Computed values

rhombohedral BaTiO3, (11-20) in-plane biaxial strain of -0.8% / PBEsol (remark: without LO-TO splitting) / maximum zone-center phonon frequency (no LO-TO splitting): 509 1/cm; vs measured: unstrained BaTiO3 (R3m): highest zone-centre phonon 522 cm⁻¹ (single crystal, Raman scattering)
Mg2Zn3Al [R-3m, no. 166] / r2SCAN (remark: without LO-TO splitting) / maximum zone-center phonon frequency (no LO-TO splitting): 354 1/cm
Sr4Te3 [R-3m], -1% uniaxial strain along [11-20] / PBEsol / lowest Γ-point phonon frequency excluding acoustic modes (imaginary reported as negative): 38.23 1/cm
CuHf2Bi3 [P-4m2, no. 115] / WC (remark: doubtful: it includes the strain energy of another functional's geometry) / E_f: -0.12 eV/atom
RuFeO3 [Amm2, no. 38] / PBEsol (remark: not the ground state) / lowest Γ-point phonon frequency excluding acoustic modes (imaginary reported as negative): 132.6 1/cm
SrCu [R-3m] / vdW-DF-C09 / DOS near E_F (about ±0.2 eV): 0.490 states/eV per atom / ⟨v_F⟩: 5.303 10⁵ m/s
AlBiCl6 [P312] / MN12-SX / computed E_g^dir: 4.734 eV
CsBrCl2 [P63/mmc] / rSCAN / cell volume per atom: 50.9 Å3/atom
BaSrCa2Ni4Si4 [I4mm, no. 107] / HSE06 / DOS near E_F (about ±0.4 eV): 0.503 states/eV per atom / highest Gamma-point phonon wavenumber of the calculated cell: 352.5 1/cm / ΔH_mix relative to BaCaNi2Si2 (P4mm) and SrCaNi2Si2 (P4mm): -2.810 meV per atom
NbIrPb [F-43m, no. 216] / PET-OMAD-S (machine-learned potential) / lowest Γ-point phonon frequency excluding acoustic modes (imaginary reported as negative): 157.4 1/cm / directionally averaged lattice thermal conductivity κ_L at 300 K: 10.21 W/(m K) / isotopically pure lattice thermal conductivity κ_pure at 300 K, averaged over x, y and z: 10.24 W/(m K)
In2GaAlSb3As [P1, no. 1], (001) in-plane biaxial strain of +1% / LDA / cell volume per atom: 29.4 Å3/atom
SnSiO4 [P6_3, no. 173] / HSE06 / cell volume per atom: 19.5 Å3/atom
CsRbCa2As2 [P4mm, no. 99] / TASK / harmonic average of the effective mass of holes over crystal directions: 1.234 mₑ
Ga3PO7 [R3m, no. 160] / r2SCAN / E_f: -2.21 eV/atom
ZnCu2SnTe3Se [Cm, no. 8] / HSEsol (remark: doubtful) / computed E_g^dir: 0.566 eV
PdAg8 [I4/mmm, no. 139] / r2SCAN / E_f: -0.04 eV/atom
MnNi2Zn4 [R-3m, no. 166] / r2SCAN+rVV10 / magnetic moment: 0.64 Bohr magnetons per atom
Mn2Co4Al3In3 [I4/mmm, no. 139] / PBEsol / E_f: -0.09 eV/atom
TiZn2Ge [P4/mmm, no. 123] / HSE06 / computed E_g: 0.00 eV
Rb2CuAuC4 [Pmmm, no. 47] / HSE06 / highest Gamma-point phonon wavenumber of the calculated cell: 2081 1/cm / ΔH_mix relative to RbCuC2 (P42/mmc) and RbAuC2 (P42/mmc): 0.220 meV per atom
Ga7P3As2Sb2 [R3m] / PET-OMat-S (machine-learned potential) / B_0: 58 GPa
SrPb3S4 [R-3m, no. 166], uniaxially strained by -0.5% along [1-100] / r2SCAN / E(ε) − E(0): 0.139 meV per atom / σ (uniaxial, tension positive): -0.327 GPa
BaCaAg2P2 [P-3m1] / PET-OMAD-S (machine-learned potential) (remark: without LO-TO splitting) / maximum zone-center phonon frequency (no LO-TO splitting): 249 1/cm
Sr4OSe3 [Pmmm, no. 47] / HSE06 / computed E_g^dir: 2.777 eV
CaCdSi [Cmcm, no. 63] / MACE-MPA-0 (machine-learned potential) (remark: doubtful: it relaxed to a cell whose proportions differ from the given one's by over 8%) / highest Gamma-point phonon wavenumber of the calculated cell: 264.4 1/cm
WPt2 [Immm, no. 71], (001) in-plane biaxial strain of +2% / EAM (force field) / lowest Γ-point phonon frequency excluding acoustic modes (imaginary reported as negative): 45.29 1/cm
Pt2Co3 [R-3m] / PBEsol / lowest Γ-point phonon frequency excluding acoustic modes (imaginary reported as negative): 58.99 1/cm
LaY2C3O9F3 [Amm2, no. 38] / LDA (remark: doubtful) / harmonic average of the effective mass of holes over crystal directions: 2.174 mₑ
AgCd2Ga [R3m, no. 160] / PBEsol / DOS near E_F (about ±0.2 eV): 0.298 states/eV per atom / ⟨v_F⟩: 9.807 10⁵ m/s / Hill shear modulus: 15.53 GPa / Young's modulus (Voigt–Reuss–Hill average): 43.50 GPa / elastic constant C11: 85.43 GPa / elastic constant C12: 63.83 GPa
AlMo5 [Cmmm, no. 65] / r2SCAN (remark: without LO-TO splitting) / maximum zone-center phonon frequency (no LO-TO splitting): 371 1/cm
Cd5S3Te2 [I-4m2, no. 119], -2.25% [001] uniaxial strain, lateral dimensions fixed / HSE06 / computed E_g^dir: 1.426 eV / E(ε) − E(0): 2.767 meV per atom / σ (uniaxial, tension positive): -1.363 GPa
RbAg2AuS2 [C2/m, no. 12], (010) in-plane biaxial strain of +1.6% / DD-RSH-CAM+SOC / computed E_g^dir: 3.693 eV